[HSE06] Al1 N7 Sc5 Y1 (R3m, rhombohedral), -2% uniaxial strain along [1-100]: calculated band gap = 0.96 eV
[r2SCAN] Ca1 Pt2 Zr2 (I4/mmm, tetragonal): resistivity at 300 K = 20.0 μΩ cm
[LDA] BaPbWO6 (P312) (remark: doubtful): hole mass (harmonic mean over directions) = 4.726 m_e
[HSE06] Li1 Zr5 (P4/mmm, tetragonal): density of states within about 0.2 eV of the Fermi level = 0.909 states/eV per atom
[rSCAN] Ir1 Ta1 (Pnma, orthorhombic) (remark: doubtful: it relaxed to a cell whose proportions differ from the given one's by over 8%): volume = 16.7 Å³/atom [lab value: Ir1 Ta1 (Pmma): volume 15.47 Å³/atom (diffraction)]
[PBEsol] Ba6 S5 Te1 (C2/m, monoclinic), +4.5% shear strain between [001] and [010]: energy relative to the unstrained cell = 5.127 meV/atom, shear stress = 1.094 GPa
[MACE-MPA-0 (machine-learned potential)] Hf1 P2 Ru2 (I4/mmm, tetragonal): shear modulus (Hill average) = 45.99 GPa, Young's modulus (Hill average) = 129.0 GPa, elastic constant C11 = 339.5 GPa, elastic constant C12 = 138.5 GPa, elastic constant C13 = 173.1 GPa, elastic constant C33 = 336.2 GPa
[MS0] C2 Hf4 P1 Zn1 (P6̄m2, hexagonal): formation energy = -0.80 eV/atom
[r²SCAN+rVV10] ordered W₀.₂₅Mo₀.₇₅Se₁.₇₅Te₀.₂₅ (P3m1, trigonal), at 4.5 GPa: volume = 19.7 Å³/atom
[HSE06] B5 N4 P1 (Imm2, orthorhombic): calculated band gap = 1.23 eV
[LDA] Al4 Ru5 W1 (P4/mmm, tetragonal): calculated band gap = 0.00 eV
[r2SCAN] vacancy-ordered double perovskite Rb2SnCl6 (Fm-3m), -2% uniaxial strain along [001]: volume = 29.1 Å³/atom [lab value: unstrained Rb2SnCl6 (Fm-3m): volume 28.94 Å³/atom (diffraction)]